| crystal | symmetry | case | functional | remark | calculated smallest direct gap [eV] | observed |
|---|---|---|---|---|---|---|
| LaYO3 | P3m1 | - | HSE06@PBE | - | 6.271 | - |
| ordered GaAs0.5Sb0.5 | P3m1 | (11-20) slab, film thickness 10.6 Å | PBE | - | 0.717 | bulk GaAs0.5Sb0.5 (alloy, F-43m): band gap 0.81 eV |
| ordered PbS0.5Se0.5 | P4/nmm | (100) slab, film thickness 8.6 Å | LDA | - | 1.068 | bulk PbS0.5Se0.5 (alloy, Fm-3m): band gap 0.33 eV (300 K) |
| wurtzite InN | P6_3mc | (10-10) slab, film thickness 6.2 Å | RPBE | - | 0.818 | bulk InN (P63mc): band gap 0.7 eV (approximate) |
| LuF3 | P-3m1 | - | PW91 | - | 6.897 | - |
| MgPbO2 | P4mm | - | r2SCAN+rVV10 | - | 2.571 | - |
| BAs | - | (110) film, about 14 Å thick | PBEsol | - | 1.491 | - |
| ZrSSe | P3m1 | atomically thin sheet, 2-layer | LDA | - | 1.071 | - |
| wurtzite CdS | P63mc | (10-10) surface, 7.1 Å film | HSE06@PBE | - | 2.486 | bulk CdS (P63mc): band gap 2.4 eV (295 K) |
| cotunnite-type PbF2 | - | - | PBE0@PBE | - | 6.548 | PbF2 (cubic, Fm-3m): band gap 5.0 eV |
| ordered GeS0.5Se0.5 | P2_1/m | atomically thin sheet, 2-layer | PBE0@PBE | - | 2.603 | bulk GeS0.5Se0.5 (alloy, Pnma): smallest direct gap 1.38 eV (polarised absorption and photoreflectance) |
| PbGePBr | Pmn21 | sheet, 1 layer | LDA | - | 0.937 | - |
| GaAl2As3 | - | (010)-oriented film, ~12 Å slab cut parallel to the {110} planes of the cubic parent structure | HSE06@PBE | - | 2.110 | - |
| Bi2Te3 | R-3m | - | PBE0@PBE | - | 0.973 | smallest direct gap 0.18 eV |
| 4H-SnS2 | - | atomically thin sheet, 4-layer | RPBE+D3 | - | 1.639 | bulk SnS2 (P-3m1): smallest direct gap 2.88 eV (optical measurement) |
| ordered PbSe0.8Te0.2 | C2/m | (100) slab, film thickness 12.6 Å | PBE | - | 0.691 | - |
| InAl2SbAs2 | Imm2 | - | PBEsol | - | 0.476 | - |
| Al3PAs2 | P3m1 | - | PBEsol | - | 2.090 | - |
| InBr | Cmcm | (010) slab, film thickness 12.1 Å | HSE06 | - | 1.942 | bulk InBr (Cmcm): smallest direct gap 2.33 eV (2 K, polarised reflection) |
| ordered W0.75Mo0.25S1.5Se0.5 | Cm | - | GLLB-SC | - | 1.826 | - |
| Si3GeSn2 | I-4m2 | (100) slab, film thickness: 8.3 Å, termination: H | GLLB-SC | - | 1.426 | - |
| SbOBr | P4/nmm | atomically thin sheet, 1L nanosheet | PBE+D3(BJ) | - | 2.763 | - |
| Zn3SO2 | Cmc2_1 | (110) slab, film thickness 15.3 Å | rev-vdW-DF2 | - | 1.594 | - |
| Si-III | - | (001) slab, film thickness: 13.3 Å, termination: H | PBE | doubtful: the gap is so narrow that the bands may be crossed or inverted | 0.058 | bulk Si (BC8, Ia-3): band gap 0.03 eV (direct) |
| CsTlI2 | P-3m1 | (10-10) surface, 4.5 Å film | HSE06@PBE | - | 3.537 | - |
| wurtzite AlN | P63mc | (10-10) surface, 13.5 Å film | HSE06@PBE | - | 4.121 | bulk AlN (2H, P63mc): band gap 6.2 eV (direct) |
| Cu2WS4 | P-42m | - | PBE+D3(BJ) | - | 1.676 | - |
| ordered Ga0.5Al0.5N | P3m1 | (11-20) slab, film thickness 6.3 Å | PBE0@PBE | - | 4.259 | - |
| InSbSe3 | R3m | atomically thin sheet, 1L nanosheet | HSE06@PBE | - | 1.714 | bulk InSbSe3 (Pnma): band gap 0.92 eV (optical measurement) |
| ordered InSe0.5S0.5 | P6_3mc | - | r²SCAN | - | 1.057 | - |
| ordered In0.5Al0.25Ga0.25Se0.5Te0.5 | Pm | - | HSE06@PBE | - | 0.841 | - |
| 1T-SnSe2 | P-3m1 | - | RPBE+D3 | - | 0.856 | smallest direct gap 1.97 eV (CdI2 type, single crystal, 77 K, allowed direct transitions, optical absorption edge) |